{"compound": "MoReS₄", "space_group": "Pm, no. 6", "system": "2D sheet, 3-layer", "method": "optB86b-vdW", "work function φ [eV]": 4.6}
{"compound": "(101̄0)-oriented PtCu₅ surface", "space_group": "P3̄m1, no. 164", "system": "9.1 Å thick", "method": "DFT (PBEsol)", "work function φ [eV]": 4.8}
{"compound": "PtNiGeSi", "space_group": "P21/m", "system": "(010) surface, 5.3 Å film", "method": "DFT (PBE)", "work function φ [eV]": 4.6}
{"compound": "3R-NbSe2", "space_group": "R3m", "system": "sheet, 1 layer", "method": "DFT-LDA", "work function φ [eV]": 5.9, "experimental value": "NbSe2 (P63/mmc): work function = 5.9 eV"}